DFT results

Ti3N4 (C2/m) by TASK => calculated minimum direct band gap 0.834 eV
A15 PtTi3 by r²SCAN => lattice parameter a 5.022 Å, mass per unit volume 8.880 g/cm³, mean distance to the closest neighbouring atom 2.585 Å, average nearest-neighbor distance around Pt (CN = 12) 2.807 Å; vs experiment: a = 5.031 Å (A15)
Zn4MgSeS2Te2 (No. 8) by PBEsol => V/N 23.9 Å³ per atom
Sn2Si3 (Imm2), at 6 GPa by r²SCAN => lattice parameter a 4.033 Å, unit cell dimension b 4.078 Å, lattice parameter c 28.86 Å, mass per unit volume 4.501 g/cm³, mean distance to the closest neighbouring atom 2.454 Å, smallest first-neighbour distance of silicon 2.360 Å
TiInPd2 (No. 123) by HSE06 => calculated band gap Eg 0.00 eV
PbHfSe3Te (No. 156) by r²SCAN+D3(BJ) => V/N 28.0 Å³ per atom
In2SrBa (No. 123) by PBEsol => average DOS within approximately ±0.2 eV of the Fermi level 0.578 states/eV per atom, mean Fermi velocity ⟨vF⟩ 5.645 10⁵ m/s, GH 17.05 GPa, VRH-averaged elastic modulus E 42.82 GPa, elastic constant C11 38.33 GPa, elastic constant C12 24.35 GPa
PbMn4Ca2Ge3 (No. 38), on the lattice of Ba2Mn4PbGe3 by r²SCAN (remark: doubtful: it relaxed to a cell whose proportions differ from the given one's by over 8%; without LO-TO splitting) => highest Γ-point phonon frequency 189 cm^-1
BiNa2Cs (No. 166) by PET-MAD-S 1.6 (machine-learned potential) => GH 9.36 GPa, VRH-averaged elastic modulus E 22.03 GPa, elastic constant C11 36.91 GPa, elastic constant C12 6.58 GPa, elastic constant C13 3.20 GPa, elastic constant C33 14.13 GPa
AgAlSe2O8 (C2/m) by SevenNet-0 (machine-learned potential) (remark: without LO-TO splitting) => highest Γ-point phonon frequency 896 cm^-1
zinc monoselenide (ZnSe) (No. 186) by PET-OMAD-S (machine-learned potential) => V/N 22.4 Å³ per atom; vs experiment: ZnSe (F-43m): volume = 22.76 Å³/atom (diffraction)
InCu4Re (No. 216) by GAM => enthalpy of formation 0.34 eV/atom
SnFe2Hf (No. 225) by MVS => average DOS within approximately ±0.4 eV of the Fermi level 0.495 states/eV per atom
YScN2 (No. 59) by r²SCAN (remark: without LO-TO splitting) => highest Γ-point phonon frequency 590 cm^-1
CaBa3 (No. 225), on the lattice of Ba3Sr by r²SCAN => average DOS within approximately ±0.2 eV of the Fermi level 1.619 states/eV per atom, intraband plasma frequency ωp (isotropic average) 1.554 eV, ρ0λ averaged over transport directions 49.32 10⁻¹⁶ Ω m²
α-diplatinum silicide by optB88-vdW => min. optical phonon freq. at Γ (imag. as negative) 121.8 cm^-1